According to GGA-PBEsol, Sr₄Ir₂Cd₃In intermetallic (Cm, monoclinic) has a mean atomic volume of 27.5 Å³/atom. At the MACE-MPA-0 (machine-learned potential) level, Ta₂Mn₃Ni intermetallic (P6₃/mmc, hexagonal) shows a mean atomic volume of 13.0 Å³/atom. According to r²SCAN, sphalerite-type CdSe has a mean atomic volume of 29.0 Å³/atom. In experiments on CdSe (P63mc), the volume is 28.05 Å³/atom (diffraction). According to MEAM (force field), L12 VCo₃ has a mean atomic volume of 11.2 Å³/atom. Measurements on VCo3 (P6/mmm) find a volume of 11.21 Å³/atom (diffraction). At the optPBE-vdW level, MgCu2SiS2TeSe (Cm) shows a mean atomic volume of 22.3 Å³/atom. According to MACE-MPA-0 (machine-learned potential), NiSn₂ intermetallic (I4/mcm, tetragonal) has a mean atomic volume of 19.4 Å³/atom. According to HSE, ordered PbSe₀.₅Te₀.₅ (Pmmn, orthorhombic) has a mean atomic volume of 32.0 Å³/atom. According to r2SCAN+rVV10+SOC, vanadium tungsten molybdenum silicide (VWMo₂Si₈) (Cmm2, orthorhombic) has a mean atomic volume of 13.1 Å³/atom.